{"formula": "η-Sn4Au", "sg": "Ccce", "xc": "DFT-PBEsol", "DOS within ~0.2 eV of E_F [states/eV per atom]": 0.440}
{"formula": "tetragonal Ti2CaSrO6", "sg": "I-42m", "xc": "DFT-HSE06", "calculated bandgap energy [eV]": 3.75}
{"formula": "orthorhombic NbLu3O7", "sg": "Cmcm", "xc": "DFT-PBE", "lattice constant a [Å]": 10.37, "unit-cell parameter b [Å]": 7.229, "length of lattice vector c [Å]": 7.364, "mass density [g/cm³]": 8.782, "mean NN distance [Å]": 2.067, "average nearest-neighbor distance around Nb (CN = 6) [Å]": 1.969}
{"formula": "TaNbC2", "sg": "C2/m", "case": "(100) surface, 11.1 Å film", "xc": "DFT-PBE", "mean NN distance [Å]": 2.179, "slab thickness d between the centres of the outermost atoms [Å]": 9.567, "smallest interatomic separation [Å]": 2.092}
{"formula": "trigonal PtK2Si2 (11-20) surface", "sg": "P-3m1", "case": "11.5 Å slab", "xc": "DFT-HSE06", "ionization energy [eV]": 3.54}
{"formula": "Ni3RuSi8", "sg": "Pm-3m", "xc": "RPBE", "DOS within ~0.4 eV of E_F [states/eV per atom]": 0.213}
{"formula": "tetragonal TaWGeSi3", "sg": "P4mm", "xc": "PW91", "DOS within ~0.4 eV of E_F [states/eV per atom]": 0.238}
{"formula": "rutile cobaltous fluoride (100) surface", "case": "9.2 Å slab", "xc": "CHGNet 0.3.0 (machine-learned potential)", "surface energy per unit area [J/m²]": 0.39}
{"formula": "ScInSi2O7", "sg": "C2", "case": "Sn substituting for In, 1 in 4", "xc": "DFT-PBE", "total magnetization of the cell [Bohr magnetons]": 0.999, "largest local magnetic moment (spin contribution) [Bohr magnetons]": 0.389}
{"formula": "Sc4AlGa3O12", "sg": "R3", "xc": "r2SCAN0", "calculated bandgap energy [eV]": 7.06}
{"formula": "monoclinic Co4ZrCaSi4", "sg": "C2/m", "xc": "DFT-PBEsol", "heat of formation [eV per atom]": -0.77}
{"formula": "TlInV2O6", "sg": "R3", "xc": "DFT-PBEsol", "mass density [g/cm³]": 3.570, "mean NN distance [Å]": 1.774, "lattice constant a [Å]": 5.928, "length of lattice vector c [Å]": 23.71, "average nearest-neighbor distance around In (CN = 3) [Å]": 2.048, "average nearest-neighbor distance around Tl (CN = 3) [Å]": 2.188}
{"formula": "Mg2ZnCl6", "sg": "C2/m", "case": "sheet, 1 layer", "xc": "HSE06@PBE", "ionization energy [eV]": 8.98}
{"formula": "monoclinic ordered PtGe0.5Si0.5 (010) surface", "sg": "P2_1/m", "case": "7.4 Å slab", "xc": "rSCAN", "DOS within ~0.2 eV of E_F [states/eV per atom]": 0.388}
{"formula": "SnSiC2", "sg": "R3m", "xc": "HSE06@PBE", "calculated bandgap energy [eV]": 1.72}
{"formula": "trigonal CrRe2 (0001) surface", "sg": "P-3m1", "case": "6.6 Å slab", "xc": "MACE-MPA-0 (machine-learned potential)", "surface energy per unit area [J/m²]": 2.21}
{"formula": "monoclinic SnAl4GeSi2O14", "sg": "Cm", "xc": "DFT-PBE", "highest phonon frequency at q = 0 for the cell used in the calculation [1/cm]": 1103}
{"formula": "ferroelectric sodium nitrite (010) surface", "case": "13.5 Å slab", "xc": "HSE06@PBE", "ionization energy [eV]": 7.56}
{"formula": "face-centered cubic gold (111) surface", "case": "12.0 Å slab", "measured": "work function 5.31 eV (fcc, (111) face)", "xc": "DFT-PBE", "E_vac − E_F [eV]": 5.20}
{"formula": "CuAl6", "sg": "C2/m", "case": "(100) surface, 8.9 Å film", "xc": "DFT-PBE", "E_vac − E_F [eV]": 4.17}
{"formula": "ZnSiN2", "sg": "R3m", "case": "(11-20) surface, 4.6 Å film", "xc": "DFT-PBE", "calculated bandgap energy [eV]": 1.02}
{"formula": "orthorhombic NbVO4 (100) surface", "sg": "Imm2", "case": "8.0 Å slab", "xc": "r2SCAN+rVV10", "largest local magnetic moment (spin contribution) [Bohr magnetons]": 1.779}
{"formula": "rhombohedral GaInCdO4", "sg": "R3m", "xc": "DFT-PBEsol", "CBM effective mass [mₑ]": 0.15}
{"formula": "orthorhombic Ga5AlAs2Sb4", "sg": "C222", "xc": "DFT (LDA)", "Ga3AsSb2–Al3AsSb2 mixing energy (I-4m2 endmembers as reference) [meV per atom]": 10.38, "m_h* (harmonic average over directions) [mₑ]": 0.057}
{"formula": "monoclinic ordered MoSe0.5Te1.5", "sg": "P2_1/m", "case": "2D slab, thickness of 2 layers", "xc": "r2SCAN+rVV10", "conduction band minimum below the vacuum level [eV]": 3.80}
{"formula": "CdSnAs2", "sg": "R-3m", "case": "Al substituting for Cd, 1 in 7", "xc": "RPBE", "DOS within ~0.4 eV of E_F [states/eV per atom]": 0.483}
{"formula": "In3GaAs2Sb2", "sg": "Cm", "case": "(010) surface, 4.4 Å film", "xc": "DFT-HSE06", "ionization energy [eV]": 5.35}
{"formula": "rhombohedral ordered Mg0.5Zn0.5O", "sg": "R-3m", "case": "neutral zinc vacancy, in-plane biaxial strain of -3%, (0001) orientation (pseudocubic {111}), 28-atom simulation cell", "measured": "Mg0.5Zn0.5O (alloy): band gap 4.5 eV (film)", "xc": "DFT-r2SCAN", "remark": "doubtful: the moment doesn't fit the electron count, so bands are partly filled on this k-mesh", "calculated largest energy gap near the Fermi level [eV]": 3.843, "calculated ε(lowest unoccupied) − ε(highest occupied) [eV]": 0.000}
{"formula": "orthorhombic BeTi", "sg": "Imma", "xc": "DFT-PBE", "cell volume per atom [Å³ per atom]": 12.7}
{"formula": "trirutile cobalt(II) tantalate (001) surface", "case": "18.0 Å slab", "xc": "DFT-PBEsol", "magnetic moment per atom [μ_B/atom]": 0.33}
{"formula": "monoclinic MoWGeSi3", "sg": "P2_1/m", "xc": "DFT-PBE", "DOS within ~0.4 eV of E_F [states/eV per atom]": 0.165}
{"formula": "ε-SnAg3", "sg": "Pmmn", "measured": "a = 4.78, b = 5.968, c = 5.184 Å (diffraction, on the paper's own axes), density 9.93 g/cm³ (Cu3Ti type (oP8))", "xc": "DFT-PBEsol", "lattice constant a [Å]": 4.786, "unit-cell parameter b [Å]": 5.924, "length of lattice vector c [Å]": 5.124, "mass density [g/cm³]": 10.11, "mean NN distance [Å]": 2.917, "smallest interatomic separation [Å]": 2.909}